Calculated properties

When CoCO3 (R-3c) is measured, the volume is 9.39 Å³/atom (diffraction). Calculations on CoCO3 (R-3c) with RPBE yield a V/N of 10.0 Å³ per atom.
Experiment gives Na2ZnGe2S6 (Cc) a volume of 22.68 Å³/atom (293 K, diffraction). With BLYP, we obtain for monoclinic Na<sub>2</sub>ZnGe<sub>2</sub>S<sub>6</sub> (Cc) (remark: it relaxed far from the starting structure) a V/N of 26.2 Å³ per atom.
Experimentally, GdScS3 (Pnma) has a volume of 21.24 Å³/atom (diffraction). Calculations on orthorhombic GdScS<sub>3</sub> (Pnma) with vdW-DF3-opt2 yield a V/N of 21.1 Å³ per atom.
Experimentally, Bi2Hg3S2Cl8 (C2/m) has a band gap of 3.26 eV (optical measurement). Calculations on monoclinic Bi<sub>2</sub>Hg<sub>3</sub>S<sub>2</sub>Cl<sub>8</sub> (C2/m) (at the r2SCAN+rVV10 geometry) with CAM-B3LYP yield a computed minimum direct energy gap of 6.87 eV.
With PBE+D3, we obtain for Ca(OH)2 (P-3m1) (remark: the highest of several in any direction) a zone-centre longitudinal optic mode frequency of 3710 1/cm.
Calculations on sulvanite copper niobium selenide (P-43m) with HSE06 yield a formation enthalpy of -0.67 eV per atom.
In the lab, HfO2 (P21/c) shows a = 5.117, b = 5.175, c = 5.291 Å (on the paper's own axes). With PBE, we obtain for m-hafnium(IV) oxide a lattice parameter a of 5.161 Å, a c lattice constant of 5.352 Å and a beta of 99.65 °.
In the lab, ScRu (Pm-3m) shows a = 3.203 Å (experimental lattice constant quoted from earlier work). With BLYP, we obtain for B2 ScRu (Pm-3m) a lattice parameter a of 3.250 Å.
Experimentally, Ca (Fm-3m) has a bulk modulus of 17.6 GPa. With r²SCAN+rVV10, we obtain for fcc calcium metal (Fm-3m) a bulk elastic modulus of 18 GPa.
With PBE+D3, we obtain for rhombohedral thallium bismuth ditelluride (TlBiTe<sub>2</sub>) (R-3m) a V/N of 34.3 Å³ per atom.
Measurements on KBr (Fm-3m) find an electronic permittivity of 2.34. With r2SCAN, we obtain for rock salt potassium bromide (Fm-3m) (at the r2SCAN+rVV10 geometry) an ε<sub>∞</sub> of 2.48.
Experimentally, YN (Fm-3m) has a = 4.894 Å (B1). Calculations on rock-salt YN (Fm-3m) with r²SCAN+rVV10 yield a lattice parameter a of 4.885 Å.
As measured, ZnGeP2 (I-42d) has a = 5.465, c = 10.708 Å (chalcopyrite, single crystal). With r2SCAN, we obtain for chalcopyrite-type zinc germanium diphosphide a lattice parameter a of 5.447 Å and a c lattice constant of 10.730 Å.
With HSE06+D3, we obtain for double perovskite Ca<sub>2</sub>InNbO<sub>6</sub> a computed minimum direct energy gap of 5.47 eV.
In experiments on ZrS2 (P-3m1), a = 3.662 Å (hexagonal). Calculations on 1T-zirconium disulphide (P-3m1) with RPBE (remark: it relaxed far from the starting structure) yield a lattice parameter a of 3.720 Å and a c lattice constant of 7.674 Å.
With rVV10, we obtain for pyrite-type rhodium diselenide a Rh spin magnetic moment m<sub>s</sub> of 0.00 Bohr magnetons.